Calculated properties

HSE12 gives 1T-NbTe2 (uniaxially strained by +2.25% along [11-20], zero transverse strain) a calculated E_gap of 0.0 eV. Measurements on unstrained NbTe2 (C2/m) find a band gap of 0 eV (a metal, no gap).
SevenNet-0 (machine-learned potential) gives Cd4SSe3 in Pmmm an average volume per atom of 23 Å³/atom.
LDA predicts that Sn2Au5 in P4/mmm has a D(E) averaged from about 0.2 eV below to about 0.2 eV above EF of 0.281 states/eV per atom.
r2SCAN predicts that Ga5Pd in P-62m has an average volume per atom of 17 Å³/atom. As measured, Ga5Pd (I4/mcm) has a volume of 17.33 Å³/atom (diffraction).
r2SCAN gives Al4GaP4Sb in R3m (remark: doubtful: two programs disagree under PBEsol) a direction-averaged lattice contribution to the thermal conductivity at 300 K of 30.66 W/m·K, a κL (⊥ c, 300 K) of 38.98 W/m·K, a κph ∥ c at 300 K of 14.01 W/m·K and a mean κ_lat of the monoisotopic crystal at T = 300 K of 31.24 W/m·K.
r2SCAN predicts that Hg2Cd3S3Se2 in R3m has a lowest optical-branch frequency at the BZ center (negative for an imaginary mode) of 17.08 cm-1 and a κL (⊥ c, 300 K) of 1.545 W/m·K.
rSCAN predicts that CdInSb in P6_3mc (remark: doubtful) has a D(E) averaged from about 0.2 eV below to about 0.2 eV above EF of 0.520 states/eV per atom.
HSE06 gives HfRuVSi2 in I-4m2 (remark: doubtful: the run may have ended in a false, metastable or unconverged electronic or spin state) a second-order elastic constant C11 of 91.15 GPa, a second-order elastic constant C12 of 110.0 GPa, a second-order elastic constant C13 of 237.9 GPa and a second-order elastic constant C33 of 227.0 GPa.
r2SCAN+D3(BJ) gives Hf3S2SeTe3 in R3 (-3% biaxial strain parallel to (0001)) an a of 6.416 Å, a cell length c of 19.59 Å, a calculated density of 7.572 g cm⁻³, an average nearest-neighbor distance ⟨dNN⟩ of 2.643 Å, a minimum distance from Hf to its nearest neighbors of 2.516 Å and a distance from Hf to its farthest first-shell neighbor of 2.870 Å.
HSE06 gives HgZn4SSe4 in R3m (+1% biaxial strain in the (10-10) plane) a calculated E_gap of 1.1 eV.
HSE06+D3(BJ) gives Ga3InTeSeS2 in Cm an average electron effective mass of 0.19 m_0.
r2SCANh+SOC predicts that Sn2Ge2SSe3 in Pm has a calculated E_gap of 1.2 eV.
HSE06 predicts that L12 Fe3Pt in Pm-3m (-1.5% biaxial strain in the (111) plane) (remark: doubtful: the cells may be in different spin or electronic states, so their differences needn't come from the stated change) has a total energy per atom referenced to zero strain of -32.85 meV atom⁻¹ and a direction-averaged in-plane stress σip (positive for tension) of -5.120 GPa.
PBEsol gives Nb2Ta2CN in P3m1 (+2% biaxial strain in (11-20), no Poisson relaxation) (remark: without LO-TO splitting) a highest Γ-point phonon frequency of 638 cm-1.
PBEsol predicts that BiYMn2O6 in R3 has a second-order elastic constant C44 of 57.29 GPa, a maximum atom-resolved spin moment of 3.515 μB, a Poisson's ratio (Voigt–Reuss–Hill average) of 0.338, a longitudinal wave velocity of the polycrystalline aggregate of 5.432 km s⁻¹, a polycrystalline shear wave velocity of 2.687 km s⁻¹ and a ΘD (elastic) of 397.2 K.
HSE06 predicts that AlB2As3 in P3m1 has an average volume per atom of 17 Å³/atom.
r2SCAN predicts that Ta2O5 in Pmmn (-0.8% biaxial strain in the (100) plane) has a total energy per atom referenced to zero strain of 2.309 meV atom⁻¹ and a direction-averaged in-plane stress σip (positive for tension) of -2.767 GPa.
PET-OMAD-S (machine-learned potential) predicts that Mg5In in P4/mmm has a bulk modulus of 40 GPa.
HSE06 predicts that AlGaIn2As3P in Cm (+1% biaxial strain parallel to (001)) has a calculated minimum direct energy gap of 1.230 eV, a total energy per atom referenced to zero strain of 1.876 meV atom⁻¹ and a direction-averaged in-plane stress σip (positive for tension) of 1.197 GPa.
PBEsol gives HgSiF6 in R-3 a bulk modulus of 25 GPa.
r2SCAN+D3(BJ)-ATM gives Al4CaSrO8 in F-43m a formation enthalpy of -3.1 eV per atom.
r2SCAN+D3(BJ)-ATM predicts that Cd2ZnC3N6 in C2/m (-1% biaxial strain parallel to (010)) has a static dielectric constant κ of 12.
LDA gives PdCoP in P4/nmm (remark: without LO-TO splitting) a highest Γ-point phonon frequency of 471 cm-1.
r2SCAN+rVV10 predicts that Pb3Co2Mn in Cmmm has a magnetic moment of 1.2 μ_B/atom.
PET-MAD-S 1.6 (machine-learned potential) predicts that LiCaYF6 in P3 (remark: without LO-TO splitting) has a highest Γ-point phonon frequency of 445 cm-1.
r2SCAN+SOC predicts that Au2HgSnTe4 in I-42m has an average volume per atom of 33 Å³/atom.
PBEsol gives CrNb2Ti in P4/mmm a lowest optical-branch frequency at the BZ center (negative for an imaginary mode) of 91.16 cm-1.
PBEsol predicts that half-Heusler CoVGe has a lowest optical-branch frequency at the BZ center (negative for an imaginary mode) of 257.0 cm-1 and a birefringence (ne − no) of 0.000.
optB86b-vdW predicts that RuCu in P4/nmm has a formation enthalpy of 0.2 eV per atom.
PBEsol gives SiSe2 in I-42d an average volume per atom of 25 Å³/atom. Measurements on SiSe2 (Ibam) find a volume of 28.25 Å³/atom (diffraction).
PET-MAD-S 1.6 (machine-learned potential) gives Ca2TeH2 in I4/mmm (remark: without LO-TO splitting) a highest Γ-point phonon frequency of 977 cm-1.
LDA gives WTa5 in P-3m1 (under 16 GPa pressure) a D(E) averaged from about 0.2 eV below to about 0.2 eV above EF of 0.968 states/eV per atom.